First-principles data

CoNiSi4 [P4/nmm] (+1.8% shear strain between [001] and [100]) was studied in DFT-PBEsol, where its mean density of states in a window of roughly ±0.4 eV centred on EF equals 0.203 states/eV per atom, its energy difference ΔE with respect to the unstrained lattice equals 1.445 meV atom⁻¹ and its shear stress equals 1.957 GPa. Experiment gives ZnMgO2 (alloy, P63mc) a band gap of 4.5 eV (film). trigonal ZnMgO2 [P3m1] (P = 5 GPa) was studied in HSE06+D3(BJ)-ATM, where its calculated lowest direct band-gap energy E_dir equals 3.540 eV. In the lab, unstrained CrNb2Se4 (C2/m) shows a volume of 19.17 Å³/atom (diffraction). monoclinic CrNb2Se4 [C2/m] (uniaxially strained by +1% along [100]) was studied in DFT-PBEsol (remark: doubtful), where its mean atomic volume equals 18.0 Å3/atom. orthorhombic GeSi3 [Fmm2] (uniaxially strained by -0.5% along [001]) was studied in DFT-HSE06, where its calculated lowest direct band-gap energy E_dir equals 0.865 eV.